Computed values

With DFT-r2SCAN, we obtain for NaSr3NbO6 (R-3c) a K<sub>0</sub> of 101 GPa.
With DFT-r2SCAN, we obtain for KBa<sub>3</sub>Pt<sub>8</sub> (R3m, #160) a K<sub>0</sub> of 116 GPa.
Calculations on Mg3SeS2 (P-3m1) with DFT-r2SCAN yield a K<sub>0</sub> of 75 GPa.
With r2SCAN+U+rVV10, we obtain for Ni7GeO16 (P-3m1) a K<sub>0</sub> of 85 GPa.
In experiments on SmPO4 (P21/c), the bulk modulus is 127 GPa (polycrystal). With r2SCAN+rVV10, we obtain for SmPO<sub>4</sub> (P6<sub>4</sub>22, #181) a K<sub>0</sub> of 110 GPa.
Calculations on Ca<sub>2</sub>Fe<sub>7</sub>O<sub>11</sub> (C2/m, #12) with r2SCAN+U yield a K<sub>0</sub> of 167 GPa.
Calculations on Sm2In3Sn3 (Pmmm) with r2SCAN+rVV10 yield a K<sub>0</sub> of 65 GPa.
Calculations on Ag8Ir(BC4N4)7(CN)4 (P1) with DFT-r2SCAN yield a K<sub>0</sub> of 6 GPa.
With DFT-r2SCAN, we obtain for MnFe8 (R-3) a K<sub>0</sub> of 158 GPa.
With DFT-r2SCAN, we obtain for Y<sub>6</sub>RhAg<sub>5</sub> (Cmmm, #65) a K<sub>0</sub> of 77 GPa.
Calculations on ScHf<sub>5</sub>N<sub>5</sub> (C2/m, #12) with DFT-r2SCAN yield a K<sub>0</sub> of 240 GPa.
With DFT (LDA), we obtain for Hf<sub>15</sub>TaC<sub>8</sub>N<sub>8</sub> (P1, #1) a K<sub>0</sub> of 286 GPa.
Calculations on K3Tl3Bi2 (Cmcm) with r2SCAN+rVV10 yield a K<sub>0</sub> of 18 GPa.
Calculations on NdFe₂Ge₂ (I4/mmm) with DFT-r2SCAN yield a K<sub>0</sub> of 107 GPa.
Calculations on Zr<sub>5</sub>Sn<sub>3</sub> (P6<sub>3</sub>/mcm, #193) with r2SCAN+rVV10 yield a K<sub>0</sub> of 114 GPa.
With r2SCAN+rVV10, we obtain for sulvanite Cu<sub>3</sub>NbSe<sub>4</sub> (P-43m, #215) a K<sub>0</sub> of 42 GPa.
With DFT-r2SCAN, we obtain for ThMg<sub>2</sub>Pd<sub>5</sub> (I4/mmm, #139) a K<sub>0</sub> of 124 GPa.
Calculations on PrNi<sub>2</sub>Si<sub>2</sub> (I4/mmm, #139) with DFT-r2SCAN yield a K<sub>0</sub> of 132 GPa.
With r2SCAN+rVV10, we obtain for AcAlO3 (Pm-3m) a K<sub>0</sub> of 208 GPa.
With DFT-r2SCAN, we obtain for TaNiAl (Amm2, #38) a K<sub>0</sub> of 191 GPa.
Calculations on CaMg<sub>2</sub>N<sub>2</sub> (P-3m1, #164) with DFT-r2SCAN yield a K<sub>0</sub> of 111 GPa.
As measured, FeSi2 (Cmce) has a bulk modulus of 243.5 GPa. With DFT-PBEsol, we obtain for orthorhombic FeSi<sub>2</sub> a K<sub>0</sub> of 195 GPa.
With r2SCAN+rVV10, we obtain for tetragonal spinel LiZnNbO4 (P4322) a K<sub>0</sub> of 128 GPa.
With DFT-r2SCAN, we obtain for Ba<sub>24</sub>NiHf<sub>5</sub>O<sub>36</sub> (P-3, #147) a K<sub>0</sub> of 83 GPa.
With DFT-r2SCAN, we obtain for Mg<sub>2</sub>CdZn<sub>2</sub>S<sub>5</sub> (Cmc2<sub>1</sub>, #36) a K<sub>0</sub> of 66 GPa.
Calculations on HfTi<sub>2</sub>Ge (Cmcm, #63) with DFT-r2SCAN yield a K<sub>0</sub> of 130 GPa.
With r2SCAN+rVV10, we obtain for USb<sub>2</sub>O<sub>6</sub> (C2/m, #12) a K<sub>0</sub> of 49 GPa.
With r2SCAN+rVV10, we obtain for Pd5Au7 (C2/m) a K<sub>0</sub> of 180 GPa.
With DFT-r2SCAN, we obtain for Mg<sub>2</sub>RuZn<sub>3</sub> (R-3m, #166) a K<sub>0</sub> of 102 GPa.
Calculations on Ca<sub>3</sub>PI<sub>3</sub> (I4<sub>1</sub>32, #214) with DFT-r2SCAN yield a K<sub>0</sub> of 24 GPa.
With DFT-r2SCAN, we obtain for InZr<sub>4</sub>Se<sub>8</sub> (R-3m, #166) a K<sub>0</sub> of 21 GPa.
Calculations on DyCr(BO<sub>3</sub>)<sub>2</sub> (R-3, #148) with r2SCAN+U yield a K<sub>0</sub> of 180 GPa.